{"compound": "Ti5Co4Al", "space_group": "No. 123", "system": "(110) plane strained biaxially by -1%", "method": "PBEsol", "out-of-plane strain normal to (110) [%]": 1.055}
{"compound": "Fe2CoPd9", "space_group": "No. 123", "method": "PET-OMat-S (machine-learned potential)", "polycrystalline shear modulus in the Voigt-Reuss-Hill approximation [GPa]": 64.11, "isotropic Young's modulus in the Voigt–Reuss–Hill (VRH) scheme [GPa]": 167.5, "single-crystal elastic constant C11 [GPa]": 194.1, "single-crystal elastic constant C12 [GPa]": 119.7, "single-crystal elastic constant C13 [GPa]": 118.2, "single-crystal elastic constant C33 [GPa]": 195.3}
{"compound": "W3S2Se4", "space_group": "No. 156", "system": "+1.5% strain along [11-20], no Poisson relaxation", "method": "sX-LDA", "computed E_gap [eV]": 0.88}
{"compound": "TiRuRhTl", "space_group": "No. 216", "method": "r2SCAN", "mass per unit volume [g/cm³]": 11.92, "nearest-neighbor distance averaged over all atoms [Å]": 2.743, "lattice constant a [Å]": 6.334, "average Tl-site bond length (8 nearest neighbors) [Å]": 2.743}
{"compound": "GeSb2S2Te2", "space_group": "No. 44", "method": "LDA", "atomic volume [Å3/atom]": 26.8}
{"compound": "NbGeAs", "space_group": "No. 129", "method": "vdW-DF-C09", "E_f [eV per atom]": -0.48}
{"compound": "C2H7N3O2", "space_group": "No. 2", "system": "pressurized to 4 GPa", "method": "HSE06+D3(BJ)", "atomic volume [Å3/atom]": 6.9, "experimental value": "C2H7N3O2 (P-1) at ambient pressure: volume 7.98 Å³/atom (293 K, diffraction)"}
{"compound": "Sr2SH2", "space_group": "No. 164", "method": "sX-LDA", "computed minimum vertical band gap [eV]": 3.512, "optical transition energy (median) [eV]": 7.204}